With PBEsol, we obtain for rhombohedral CdCSe₃ (R-3c, #167) an enthalpy of formation of 0.27 eV per atom.
With PBEsol, we obtain for tetragonal BeSO₄ (I-4, #82) a cell length a of 4.528 Å, a unit-cell parameter c of 6.931 Å, a theoretical density of 2.456 g/cc, an average nearest-neighbor distance of 1.505 Å, a minimum first-shell coordination distance d_min of Be of 1.623 Å and a d_max from Be to its first coordination shell of 1.623 Å. When it is measured, a = 4.49, c = 6.9 Å (diffraction) and the density is 2.44 g/cm³ (298 K).
With r2SCAN, we obtain for B2 RuGa an average volume per atom of 13.5 A^3/atom. As measured, it has a volume of 13.64 Å³/atom (diffraction).
With r2SCAN, we obtain for rhombohedral Y₂C (R-3m, #166) (-3% isotropic strain within the (0001) plane) an average volume per atom of 22.0 A^3/atom. When unstrained Y2C (R-3m) is measured, the volume is 22.71 Å³/atom (diffraction).
With PBEsol, we obtain for Ni3Si (Pm-3m) a softest optical mode frequency at q = 0 (negative if unstable) of 208.7 1/cm.
With PET-OMAD-S (machine-learned potential), we obtain for beta-SrCN2 (R-3m) (-1.6% biaxial strain in the (0001) plane) an E_strained − E_unstrained of 2.433 meV/atom and a mean in-plane stress σ_∥ (positive = tensile) of -1.481 GPa.
With PBEsol, we obtain for fluorite CeO₂ (ε_[111] = +1%, uniaxial) (remark: without LO-TO splitting) a highest optical phonon frequency at Γ of 433 1/cm. In the lab, unstrained CeO2 (cubic fluorite, Fm-3m) shows a highest zone-centre phonon of 464 cm⁻¹ (ceramic, 300 K, Raman scattering).
Calculations on tetragonal ordered CuI₀.₅Cl₀.₅ (P-4m2, #115) with PBEsol yield an average volume per atom of 22.3 A^3/atom.